DFT results

With r²SCAN-L, we obtain for Sr4Te3 (R-3m) (at 0.5 GPa) a volume of 40.3 Å³ per atom.
Calculations on BaCdPt4 (F-43m, #216) with PET-OMat-S (machine-learned potential) yield a longitudinal speed of sound in a polycrystal of 3.451 km/s, a transverse speed of sound in a polycrystal of 1.607 km/s and an elastic Debye temperature of 198.1 K.
With HSE06, we obtain for LaPdTe (P-6m2, #187) a bulk modulus of 83 GPa.
Calculations on C2Hf3P (P-3m1, #164) with r²SCAN+D3(BJ)-ATM yield a density of states within about 0.2 eV of the Fermi level of 0.178 states/eV per atom.
With r2SCAN, we obtain for Rb2NaP (P63/mmc) a volume of 33.9 Å³ per atom.
Calculations on GaAlSe3 (Cc) with r2SCAN yield a density of 4.366 g/cm³, a mean distance to the nearest neighbour of 2.370 Å, a lattice constant a of 11.81 Å, a lattice constant b of 6.778 Å, a lattice constant c of 7.389 Å and a β of the conventional cell of 120.9 °.
With LDA, we obtain for lithium zinc bromide (I-4, #82) a volume of 24.5 Å³ per atom. When Li2ZnBr4 (Pnma) is measured, the volume is 24.79 Å³/atom (diffraction).
With HSE06, we obtain for Zn4SSeTe2 (Cm) a volume of 25.2 Å³ per atom.
With r2SCAN, we obtain for cubic perovskite cesium magnesium chloride a volume of 26.0 Å³ per atom.
With mTASK, we obtain for MoPt2 (I4/mmm, #139) a density of states within about 0.2 eV of the Fermi level of 0.658 states/eV per atom and a mean Fermi velocity of 2.575 10⁵ m/s.
With SevenNet-l3i5+D3(BJ) (machine-learned potential), we obtain for As2BiCd2SbSn2 (C2, #5) (+1.2% [100] uniaxial strain) a lowest optical phonon at the zone centre (negative if imaginary) of 30.40 cm⁻¹.
With MACE-MPA-0 (machine-learned potential), we obtain for BiCsNa2 (Pmmn, #59) (-1% [010] uniaxial strain) (remark: without LO-TO splitting) a highest zone-center phonon of 170 cm⁻¹.
With r2SCAN, we obtain for Cl2HK3 (P-3m1, #164) (-1.5% [11-20] uniaxial strain) an energy relative to the unstrained cell of 0.413 meV/atom and a uniaxial stress, positive in tension of -0.308 GPa.
With SevenNet-l3i5 (machine-learned potential), we obtain for AsS3ScSe (P1, #1) (remark: without LO-TO splitting) a highest zone-center phonon of 398 cm⁻¹.
Calculations on Au4InLaZn (I-4m2, #119) with PBEsol yield a formation energy of -0.54 eV per atom.
Calculations on C5Si2TiW2 (R3m, #160) with r2SCAN yield a volume of 11.9 Å³ per atom.
With HSE06, we obtain for MoN3Ta2 (R32, #155) (+2% [0001] uniaxial strain, lateral dimensions fixed) a density of states within about 0.2 eV of the Fermi level of 0.337 states/eV per atom, an energy relative to the unstrained cell of 10.53 meV/atom and a uniaxial stress, positive in tension of 15.69 GPa.
Calculations on Ba2O6SbTl (I4/m, #87) (at 12 gigapascals) with TASK yield a calculated band gap of 1.87 eV.
With PBEsol, we obtain for Ag5Pt (P4/mmm, #123) a resistivity from phonons at 300 K (in the basal plane) of 2.647 μΩ cm, a resistivity from phonons at 300 K (along c) of 3.214 μΩ cm, an electron-phonon coupling constant λ of 0.150 and an electrons' mean free path at 300 K of 36.35 nm.
With MGGAC, we obtain for ordered ZnS0.2Se0.8 (R3m, #160) a calculated smallest direct gap of 2.655 eV. In the lab, ZnS0.2Se0.8 (P63mc) shows a band gap of 2.84 eV (nanostructure, UV-vis absorption edge).
Calculations on Cl2FPb (I4/mmm, #139) with HSE06 yield an electron effective mass of 0.29 electron masses.
With PBEsol, we obtain for As2AuBa2Li (P-6m2, #187) (+2% equibiaxial strain in (10-10), other strain components zero) (remark: without LO-TO splitting) a highest zone-center phonon of 341 cm⁻¹.
With HSE06, we obtain for cesium cadmium chloride (P63/mmc, #194) a calculated band gap of 5.10 eV. As measured, CsCdCl3 (hexagonal perovskite, P63/mmc) has an optical gap of 5.13 eV (nanostructure, diffuse reflectance UV-vis).
Calculations on CaFeO2 (C2/m, #12) with r²SCAN+rVV10 yield a magnetic moment of 0.89 μB per atom.
Calculations on CsHgNaO2 (I4mm, #107) with SevenNet-l3i5+D3(BJ) (machine-learned potential) yield a formation energy of -0.97 eV per atom.
Calculations on Cs2NaZnF6 (Fm-3m) (at 16 GPa) with PBEsol yield a calculated band gap of 0.00 eV.
With PBEsol, we obtain for Ta2GaC MAX phase (P63/mmc) (-1.2% biaxial strain in the (0001) plane) a density of states within about 0.2 eV of the Fermi level of 0.365 states/eV per atom, an energy relative to the unstrained cell of 3.914 meV/atom and a mean in-plane stress, positive in tension of -3.963 GPa.
Calculations on MoAlSi (Fdd2) with PBEsol yield a longitudinal speed of sound in a polycrystal of 7.544 km/s, a transverse speed of sound in a polycrystal of 4.333 km/s and an elastic Debye temperature of 593.5 K.
With rVV10, we obtain for MoS4Zr (Pm, #6) (+3% (001) biaxial strain) (remark: without LO-TO splitting) a highest zone-center phonon of 359 cm⁻¹.
With SevenNet-0 (machine-learned potential), we obtain for FSe2Ta (Imma, #74) a shear modulus (Hill average) of 31.91 GPa, a Young's modulus (Hill average) of 81.69 GPa, a Poisson's ratio (Hill average) of 0.280, a longitudinal speed of sound in a polycrystal of 4.299 km/s, a transverse speed of sound in a polycrystal of 2.376 km/s and an elastic Debye temperature of 265.1 K.
With r2SCAN, we obtain for KHS (P21/m) (-1.2% biaxial strain in the (001) plane) a longest distance from H to its first shell of neighbours of 1.345 Å and a strain normal to the (001) plane of 0.410 %.
Calculations on GePt3Y (P4mm, #99) with AM05 yield a formation energy of -0.89 eV per atom.